IrCoIn2 [P4/mmm]
functional: r2SCAN+SOC
total magnetic moment per atom: 0.22 μ_B/atom

LaCdPSe [R-3m, rhombohedral]
functional: r2SCAN
remark: doubtful: two programs disagree under PBEsol
volume per atom: 28.1 Å^3/atom

Mn2SiGe [P21], +1.6% biaxial strain in the (001) plane, other dimensions held
functional: PBEsol
total magnetic moment per atom: 0.50 μ_B/atom
experimental value: unstrained MnSi0.5Ge0.5 (alloy, B20 cubic chiral, P213): saturation moment per atom 0.5 μB (high-field magnetization)

HfTi<sub>2</sub>Fe<sub>3</sub>Ir<sub>3</sub>Ga<sub>3</sub> [Imm2, orthorhombic]
functional: HSE06
volume per atom: 13.6 Å^3/atom

TaTi5Pt2 [P-4m2]
functional: r2SCAN
stiffness matrix element C33: 328.2 GPa
stiffness matrix element C44: 67.53 GPa
ν<sub>H</sub>: 0.309
speed of sound (longitudinal, polycrystalline): 5.237 km s⁻¹
S-wave velocity of the polycrystalline material: 2.751 km s⁻¹
elastic-constant Debye temperature T<sub>D</sub>: 363.2 K

CrZn<sub>3</sub>Se<sub>4</sub> [P-43m, cubic], spins antiparallel between neighbouring (111) planes
functional: PBEsol
mass density: 5.259 g/cm^3
average nearest-neighbor distance ⟨d<sub>NN</sub>⟩: 2.477 Å

VCrP<sub>8</sub> [C2, monoclinic]
functional: PBEsol+DMFT
largest persistent d-electron local moment in the paramagnet: 0.407 μ_B
maximum equal-time d-shell moment: 1.914 μ_B
quasiparticle mass enhancement 1/Z: 1.435

BaFe2Ga5 [Immm]
functional: r2SCAN
mass density: 6.479 g/cm^3
average nearest-neighbor distance ⟨d<sub>NN</sub>⟩: 2.576 Å
a: 4.107 Å
b lattice parameter: 7.132 Å
c-axis length: 10.46 Å
avg. NN distance at the Fe site (7 neighbors): 2.500 Å

Pb<sub>2</sub>STe [I-42d, tetragonal]
functional: mTASK
m<sub>e</sub>*: 0.54 m_0

CaSn<sub>4</sub>Se<sub>5</sub> [R-3m, rhombohedral]
functional: BEEF-vdW
computed E<sub>g</sub>^dir: 0.213 eV

BaSrPb<sub>2</sub>Zn<sub>2</sub>N<sub>4</sub> [Amm2, orthorhombic]
functional: PBEsol
E<sub>f</sub>: -0.07 eV atom⁻¹

CsCdCl2Br [P4/mmm]
functional: BLYP
volume per atom: 34.1 Å^3/atom

C4H5IN2O [P-1], -3% biaxial strain in the (010) plane
functional: HSE06+D3
computed E<sub>g</sub>^dir: 4.934 eV
ΔE vs. the undeformed cell: 2.308 meV per atom
half-trace of the in-plane stress tensor (compression negative): -0.890 GPa

SrSc<sub>2</sub>S<sub>4</sub> [I422, tetragonal]
functional: PBEsol
remark: without LO-TO splitting
highest phonon wavenumber at q = 0 (without LO–TO splitting): 394 cm-1

cubic tricopper nitride
functional: GAM
volume per atom: 15.1 Å^3/atom
experimental value: volume 13.87 Å³/atom (diffraction)

CuZnS<sub>2</sub>O<sub>8</sub> [C2/m, monoclinic], +2.25% (001) biaxial strain, out-of-plane dimension fixed
functional: PBEsol+DMFT
largest persistent d-electron local moment in the paramagnet: 0.968 μ_B
maximum equal-time d-shell moment: 0.989 μ_B

YPt2Ge2 [P4/nmm]
functional: PBEsol
bulk modulus K: 144 GPa

Fe<sub>3</sub>Ni<sub>5</sub> [R-3m, rhombohedral], -0.8% (0001) biaxial strain
functional: PBEsol
volume per atom: 10.5 Å^3/atom

KCdCO<sub>3</sub>F [P-6m2, hexagonal]
functional: BLYP
volume per atom: 15.1 Å^3/atom
experimental value: volume 14.44 Å³/atom (293 K, diffraction)

Sr<sub>2</sub>PdCd [P4/mmm, tetragonal]
functional: SCAN
volume per atom: 28.4 Å^3/atom

FePd<sub>8</sub>Cu<sub>2</sub> [C2/m, monoclinic], +2% (001) biaxial strain
functional: EAM (force field)
ΔE vs. the undeformed cell: 7.679 meV per atom
half-trace of the in-plane stress tensor (compression negative): 4.210 GPa

Mg<sub>3</sub>Ag<sub>4</sub>Al [I4/mmm, tetragonal], same cell size and shape as Mg<sub>3</sub>Pd<sub>4</sub>Al
functional: r2SCAN
computed bandgap energy: 0.00 eV

InAl2C [P63/mmc], at 6 GPa
functional: optB88-vdW
computed bandgap energy: 0.00 eV

CsAg<sub>2</sub>AuS<sub>2</sub> [C2/c, monoclinic], same cell size and shape as RbAg<sub>2</sub>AuS<sub>2</sub>
functional: HSE06
computed E<sub>g</sub>^dir: 2.679 eV

monoclinic AuCrS2 [No. 13]
functional: PBEsol
remark: not the ground state
E<sub>f</sub>: -0.46 eV atom⁻¹

FeMnPtAu<sub>5</sub> [Pmm2, orthorhombic]
functional: HSE06
E<sub>f</sub>: -0.16 eV atom⁻¹

Cd<sub>6</sub>SeTe<sub>5</sub> [P3m1, trigonal]
functional: HSE06
computed E<sub>g</sub>^dir: 1.266 eV

CrCdO<sub>6</sub>I [P-31c, trigonal], in the ferromagnetic phase
functional: HSE06
total magnetic moment per atom: 0.33 μ_B/atom

FePt<sub>2</sub>Zn [P4/mmm, tetragonal], +2.4% (001) biaxial strain
functional: MACE-MPA-0 (machine-learned potential)
volume per atom: 14.6 Å^3/atom

Mg3Y3PtCu2 [P-62m]
functional: SevenNet-l3i5 (machine-learned potential)
Voigt–Reuss–Hill shear modulus: 17.09 GPa
Hill Young's modulus E<sub>H</sub>: 47.26 GPa
stiffness matrix element C11: 89.00 GPa
stiffness matrix element C12: 51.13 GPa
stiffness matrix element C13: 63.10 GPa
stiffness matrix element C33: 72.19 GPa

VRe2 [Fd-3m]
functional: r2SCAN
density of states N(E) averaged over approximately E<sub>F</sub> ± 0.2 eV: 0.704 states/eV per atom
spin polarization near the Fermi level: -13.88 %
maximum local spin moment: 1.590 μ_B

C<sub>3</sub>H<sub>5</sub>NS<sub>2</sub> [P-1, triclinic]
functional: HSE06+D3(BJ)
remark: doubtful: it includes the strain energy of another functional's geometry
E<sub>f</sub>: -0.14 eV atom⁻¹